DFT results

MACE-MPA-0 (machine-learned potential) run on Cu2FeSnS4 (space group Fmm2), +2.25% shear strain between [010] and [100] finished: energy relative to the unstrained cell = 0.445 meV/atom, shear stress = 0.315 GPa
GFN1-xTB (tight binding) run on In5N6Sc (space group #25), at the lattice parameters of In5AlN6 finished: lowest optical phonon at the zone centre (negative if imaginary) = 40.59 cm⁻¹
GGA-PBE run on 6H-zinc sulfide, [0001] axis strained uniaxially by -4.5% finished: volume = 19.7 Å³/atom; vs measured: unstrained ZnS (8-layer polytype, P63mc): volume 19.71 Å³/atom (diffraction)
r²SCAN run on CdLi2S4Sn (space group #31), under biaxial strain of +3.6% in the (001) plane finished: lowest optical phonon at the zone centre (negative if imaginary) = 44.76 cm⁻¹, mean electronic relative permittivity = 4.526, long-wavelength refractive index (mean over directions) = 2.127
PET-MAD-S 1.6 (machine-learned potential) run on AlCNbTi (space group #160) finished: volume = 14.2 Å³/atom
GFN1-xTB (tight binding) run on lead selenide (PbSe) (space group #63) (remark: doubtful: it relaxed to a cell whose proportions differ from the given one's by over 8%) finished: energy relative to the Pm-3m structure = -235.2 meV/atom
GGA-PBE run on La2MnCoSi2 (space group P-4m2), +1% biaxial strain in the (001) plane finished: volume = 20.4 Å³/atom
GGA-PBEsol run on Al4As3Sb (space group R3m), at 8 GPa finished: computed smallest direct gap = 0.930 eV
revPBE run on Cd2SSe (space group #115), at the lattice parameters of Hg2SSe finished: computed band gap = 0.72 eV
HSEsol run on Al2InO6Sc (space group #146) finished: computed band gap = 5.10 eV
GGA-PBEsol run on Co4DyFe (space group #187) finished: volume = 13.1 Å³/atom
PBE+D3(BJ) run on ReSe3TeW (space group #44) finished: energy of formation = -0.19 eV/atom
r2SCAN+D3(BJ)-ATM run on barium aluminum niobate (Ba2AlNbO6) (space group #123) finished: shear modulus (Hill average) = 115.0 GPa, Young's modulus (Hill average) = 282.4 GPa, elastic constant C11 = 328.1 GPa, elastic constant C12 = 111.2 GPa, elastic constant C13 = 111.6 GPa
SCAN run on PZT 50/50 (Pb2ZrTiO6) (space group #25), under biaxial strain of -0.5% in the (001) plane finished: computed band gap = 2.73 eV
RPBE run on Ba2Bi2Zn (space group #72) (remark: doubtful: it includes the strain energy of another functional's geometry) finished: energy of formation = -0.73 eV/atom
GGA-PBE run on CHf4N3 (space group #12) finished: density of states within about 0.2 eV of the Fermi level = 0.270 states/eV per atom